Computed values

The (100) surface of KAuBr3 in C2/m (21.5 Å film) was studied in optB88-vdW (remark: doubtful: it includes the strain energy of another functional's geometry), where its specific surface energy equals 0.29 J/m².
A neutral Li antisite on the Y site in LiYS2 in #141 (periodic cell with 32 atoms) was studied in DFT (r2SCAN) (remark: doubtful: the moment doesn't fit the electron count, so bands are partly filled on this k-mesh), where its net spin magnetization integrated over the cell equals 0.993 μB and its largest atomic spin magnetic moment equals 0.117 μB.
A (10-10) film of CaSn2 (about 12 Å thick) was studied in DFT (r2SCAN) (remark: doubtful), where its work function Φ equals 4.48 eV.
As measured, MnAlGe (P4/nmm) has an ordered moment of 1.4 μB (powder, for Mn, neutron diffraction). Cu2Sb-type MnAlGe in P4/nmm was studied in HSE12s, where its electronic DOS in a window of about ±0.4 eV centered on the Fermi energy equals 0.282 states/eV per atom, its spin polarization P close to the Fermi level equals -21.37 % and its largest atomic spin magnetic moment equals 3.810 μB.
Within DFT (r2SCAN), the MgAuIn (110) surface in #216 (t_film = 11.4 Å) is found to have a mean NN distance of 2.754 Å, a distance between the top and bottom atomic planes of the slab of 9.285 Å and a shortest interatomic contact of 2.725 Å.
Within TASK, a neutral vacancy on the Na sublattice in antifluorite sodium selenide in #225 (periodic cell with 24 atoms) is found to have a net spin magnetization integrated over the cell of 1 μB and a largest atomic spin magnetic moment of 0.094 μB.
the HgZnS2 (010) surface in #8 (t_film = 9.8 Å) was studied in DFT (r2SCAN), where its specific surface energy equals 0.36 J/m².
TiNi4Al5 in #123 was studied in DFT (PBEsol), where its B_0 equals 158 GPa.